[GGA-PBEsol] monoclinic CsSc10Hf4Te24 (C2/m): volume = 32.6 Å³ per atom
[r²SCAN] trigonal Zr6In4C3H2 (P3m1): heat of formation = -0.71 eV atom⁻¹
[HSE06, as a correction to r2SCAN+rVV10] MoTe2 (P63/mmc), (0001) surface, against: TiO2: ionization energy (HSE06) = 4.92 eV, HSE06 electron affinity = 3.82 eV [experimental value: ionisation energy 4.9 eV ((0001) face, photoemission); MoTe2 (P63/mmc): electron affinity 4.14 eV (film, 5.6 nm, UPS valence edge combined with the Tauc gap)]
[r²SCAN] trigonal Be4Si3BC3N (P3m1): mass density = 2.89 g/cm^3, E_hull (compound itself excluded from the hull) = 64 meV/atom, cohesive energy (E_coh) = 5.62 eV atom⁻¹